Volume: calculated and measured

ZnS (R3m)
- calculated, B3LYP: 20.77 Å³/atom
- experiment: 19.85 Å³/atom (15-layer polytype, diffraction)

TaC2H6TeCl5 (Cmc21)
- calculated, rVV10: 17.34 Å³/atom
- calculated, SevenNet-0+D3(BJ) (machine-learned potential): 17.45 Å³/atom
- calculated, HSE06+D3: 18.51 Å³/atom
- experiment: 17.25 Å³/atom (100 K, diffraction)

LaRhO3 (Pnma)
- calculated, DFT (LDA): 11.94 Å³/atom
- calculated, PBE0: 12.37 Å³/atom
- calculated, hybrid DFT (HSE06): 12.36 Å³/atom
- experiment: 12.43 Å³/atom (294 K, diffraction)

K3Al2As3 (P21/m)
- calculated, r²SCAN+rVV10: 27.19 Å³/atom
- calculated, DFT (r2SCAN): 27.92 Å³/atom
- experiment: 27.73 Å³/atom (293 K, diffraction)

EuHg (Pm-3m)
- calculated, hybrid DFT (HSE06): 30.84 Å³/atom
- calculated, DFT (r2SCAN): 28.73 Å³/atom
- calculated, DFT (PBEsol): 27.35 Å³/atom
- experiment: 29.21 Å³/atom (diffraction)

Y6NiI10 (P-1)
- calculated, DFT (PBE): 38.67 Å³/atom
- calculated, DFT (PBEsol): 35.38 Å³/atom
- calculated, PET-OMat-S (machine-learned potential): 38.49 Å³/atom
- experiment: 36.06 Å³/atom (293 K, diffraction)

C6H22Cl4N2Sn (P-1)
- calculated, r²SCAN+rVV10: 10.24 Å³/atom
- calculated, rVV10: 10.39 Å³/atom
- calculated, r²SCAN+D3(BJ): 10.32 Å³/atom
- experiment: 10.92 Å³/atom (297 K, diffraction)

SmCoO3 perovskite
- calculated, DFT (PBE): 10.88 Å³/atom
- calculated, DFT (r2SCAN): 10.56 Å³/atom
- calculated, r²SCAN+U: 10.58 Å³/atom
- experiment: 10.59 Å³/atom (diffraction)

Sr2Ru7B8 (P42/m)
- calculated, DFT (r2SCAN): 12.39 Å³/atom
- experiment: 12.40 Å³/atom (diffraction)

CH8CuN2O5P2 (C2/c)
- calculated, r²SCAN+rVV10: 9.29 Å³/atom
- experiment: 9.81 Å³/atom (100 K, diffraction)
- experiment: 10.03 Å³/atom (293 K, diffraction)
- experiment: 9.72 Å³/atom (15 K, diffraction)

CeWO4Br (Pc)
- calculated, r²SCAN+U: 16.51 Å³/atom
- experiment: 16.59 Å³/atom (296 K, diffraction)

α-Na2MoO4
- calculated, hybrid DFT (HSE06): 13.54 Å³/atom
- calculated, DFT (PBEsol): 13.41 Å³/atom
- calculated, DFT (LDA): 12.62 Å³/atom
- experiment: 13.50 Å³/atom (298 K, diffraction)

Tl5Te3 (I4/mcm)
- calculated, DFT (PBEsol): 30.65 Å³/atom
- calculated, DFT (r2SCAN): 32.88 Å³/atom
- calculated, r²SCAN+rVV10: 31.72 Å³/atom
- experiment: 31.37 Å³/atom (diffraction)

USnTe (P4/nmm)
- calculated, DFT (PBEsol): 25.97 Å³/atom
- calculated, r²SCAN+rVV10: 28.3 Å³/atom
- experiment: 27.61 Å³/atom (diffraction)

post-perovskite CaPtO3
- calculated, PBE0: 11.34 Å³/atom
- calculated, DFT (r2SCAN): 11.42 Å³/atom
- calculated, DFT (PBEsol): 11.28 Å³/atom
- experiment: 11.40 Å³/atom (diffraction)

Cs3SiF7 (P4/mbm)
- calculated, r²SCAN+rVV10: 18.46 Å³/atom
- calculated, DFT (r2SCAN): 19.13 Å³/atom
- experiment: 19.35 Å³/atom (diffraction)